Computed values

## rocksalt yttrium bismuthide (Fm-3m)
PBE results
lattice constant a: 6.334 Å
expt.: a = 6.261 Å